HgS [I4/mmm] by rev-vdW-DF2 → mean atomic volume 21.2 Å³/atom; vs measured: HgS (F-43m): volume = 25.05 Å³/atom (diffraction)
Zn4Sb2S [P4/mmm] by PBEsol → calculated energy band gap 0.00 eV
CaC2-type lutetium dicarbide by r2SCAN (remark: without LO-TO splitting) → top zone-centre optical mode 1660 cm-1
Au2In2SnSb [Pmm2] by PW91 → mean density of states in a window of roughly ±0.4 eV centred on EF 0.383 states/eV per atom
Sr2PtSeO6 [C2/m] by PBEsol → lowest zone-centre optic mode frequency (negative when imaginary) 88.51 cm-1, mean high-frequency relative permittivity 4.091, long-wavelength index of refraction (isotropic average) 2.023
ordered Hf0.5Zr0.5N [P4/nmm], (110) plane strained biaxially by -2.4% by PBEsol → cell parameter a 3.173 Å, length of lattice vector c 17.70 Å, density 11.10 g/cc, mean distance to the closest neighbouring atom 2.193 Å, shortest Zr–X distance (X in the first shell) 2.205 Å, longest Zr bond length in the first coordination shell 2.283 Å
ordered Mg0.25Zn0.75Se0.5Te0.5 [P3m1], (0001) plane strained biaxially by +1.6% by PBEsol → (0001) out-of-plane strain -1.014 %
BiRuO3 [R3m] by SevenNet-0 (machine-learned potential) → mean atomic volume 13.8 Å³/atom
HfTiSn3S5Se5 [P3m1], (0001) plane strained biaxially by -1.5% by PBE+D3(BJ) → mean atomic volume 22.5 Å³/atom
Ga4AlN5 [R3m] by PBEsol → cell parameter a 3.163 Å, length of lattice vector c 38.73 Å, density 5.580 g/cc, mean distance to the closest neighbouring atom 1.928 Å, shortest Al–X distance (X in the first shell) 1.889 Å, longest Al bond length in the first coordination shell 1.919 Å
BaCdAs2O7 [P-1] by PBEsol → longest As bond length in the first coordination shell 1.794 Å
ordered Hf0.5Ti0.5O2 [P2_1/c] by PBE → mean atomic volume 11.7 Å³/atom